First-principles data

Q: What does DFT-PBEsol give for a two-dimensional structure of ferrous chromate (FeCrO₄) (uniaxial strain of +1.5% in the sheet plane, transverse to the shortest primitive vector)?
A: The N(E) within ~0.2 eV of E_F is 1.017 states/eV per atom, the spin polarization ratio near the Fermi energy is -18.34 %, the maximum atom-resolved spin moment is 1.946 μB, the elastic strain energy is 1.144 meV per atom and the uniaxial stress (tension positive) is 1.515 N/m.

Task: estimate the DFT-PBE result for Li₄PCl [R-3m] (biaxially strained by +1% in the (0001) plane).
Answer: calculated minimum direct band gap 0.762 eV

Task: estimate the DFT (LDA) result for wurtzite SiGe [P63mc] (+2.4% uniaxial strain along [11-20]).
Answer: elastic strain energy 5.824 meV per atom and applied uniaxial stress (σ > 0 for tension) 3.727 GPa

Q: What does DFT-PBEsol give for SnSSe [R3m] (under uniaxial strain of -0.8% in the [1-100] direction)?
A: The lattice parameter a is 7.460 Å, the lattice constant c is 18.34 Å, the crystallographic density D_x is 5.153 g/cm^3, the average nearest-neighbour interatomic distance is 2.618 Å, the min. Sn–1NN distance is 2.573 Å and the distance from Sn to its farthest first-shell neighbor is 2.712 Å.

Task: estimate the BLYP result for β-nickel monoaluminide (4.5 GPa).
Answer: N(E) within ~0.2 eV of E_F 0.416 states/eV per atom and average v_F 7.111 10⁵ m/s

Task: estimate the DFT-PBE result for gallium orthotantalate (GaTaO₄) [Cmc2₁] (biaxially strained by -2% in the (010) plane).
Answer: elastic strain energy 6.318 meV per atom and mean biaxial stress (tension positive) -3.821 GPa

Task: estimate the DFT-PBEsol result for Nb₂CuNaO₆ [R3].
Answer: volume per atom 11 Å³ per atom

Task: estimate the DFT (LDA) result for Al3GaSb2As2 [Cmm2].
Answer: calculated minimum direct band gap 0.561 eV

Q: What does DFT (LDA) give for AlIn₂AsSb₂ [Imm2] (biaxially strained by -3% in the (001) plane)?
A: The mean biaxial stress (tension positive) is -2.515 GPa.

Experiment gives unstrained Te (P3121) a volume of 33.94 Å³/atom (diffraction).
Q: What does PBE+D3(BJ) give for trigonal Te [P3221] (-0.8% uniaxial strain along [11-20])?
A: The volume per atom is 32 Å³ per atom.

Q: What does DFT-PBEsol give for MgHgZnS3 [P3m1] (-1.6% biaxial strain in the (0001) plane) (remark: without LO-TO splitting)?
A: The highest optical phonon frequency at Γ is 372 cm-1.

Q: What does DFT-PBE give for Mg2CdZn5S8 [R3m]?
A: The volume per atom is 22 Å³ per atom.